Simulation summary

beta-Sn by PBEsol -> basal-plane resistivity due to electron-phonon scattering at 300 K 8.561 μΩ-cm, c-axis electron-phonon resistivity at 300 K 13.73 μΩ-cm, electron-phonon interaction constant lambda 0.768, electron MFP at 300 K 9.135 nm [experimental value: resistivity 9.9 μΩ cm (β, single crystal, in the basal plane, 298 K), resistivity 13.1 μΩ cm (single crystal, along c, 298 K), electron–phonon coupling constant 0.72 (tunnelling)]
NbYO4 (P2/c) by r2SCAN -> static dielectric constant 17
chalcopyrite InCuS2, under biaxial strain of +2% in the (001) plane by PBEsol -> average volume per atom 21 Å3/atom [experimental value: unstrained InCuS2 (I-42d): volume 21.04 Å³/atom (diffraction)]
CuScGe (P-62m) by LDA -> electronic density of states near the Fermi level (within about 0.2 eV) 0.176 states/eV per atom
VTaSi2Sb2 (P4mm) by PBEsol -> lowest zone-centre optic mode frequency (negative when imaginary) 112.5 cm^-1
InGa2P3 (P3m1) by SG4 -> computed bandgap energy 1.0 eV
Al4AgMg (C2/m), under biaxial strain of +0.8% in the (001) plane by HSE06 (remark: without LO-TO splitting) -> highest Γ-point phonon frequency 315 cm^-1
greenockite (CdS), uniaxial strain ∥ [0001]: +2% by LC-ωPBE -> computed Eg (direct) 6.981 eV [experimental value: unstrained CdS (greenockite, P63mc): band gap 2.4 eV]
MgO by HSE06+BSE -> real part of the complex refractive index at 589 nm with excitonic effects 1.811 [experimental value: refractive index 1.66 (polycrystal, at 4300 nm, hot-pressed)]
NbZrTa2N4 (Pmm2) by MACE-MPA-0 (machine-learned potential) -> average volume per atom 11 Å3/atom
AlCu2BSe4 (I-4) by HSEsol -> electron band mass 0.40 mₑ
MoTa2NbB4 (Amm2) by HSE06 -> computed bandgap energy 0.0 eV